Calculated properties

When RuP (space group Cmcm) is calculated with PBEsol, the volume is 14.8 Å³ per atom.

When MnIr2Al3 (space group P4/mmm) is calculated with PET-OMat-S (machine-learned potential), the volume is 13.4 Å³ per atom.

When Bi2Se2Te (space group R3m) is calculated with rev-vdW-DF2, the volume is 30.7 Å³ per atom. Experiment gives Bi2Se2Te (R-3m) a volume of 29.43 Å³/atom (diffraction).

When Gd2Mn2Si5Ge (space group Amm2) is calculated with PET-OMat-S (machine-learned potential), the volume is 16.9 Å³ per atom.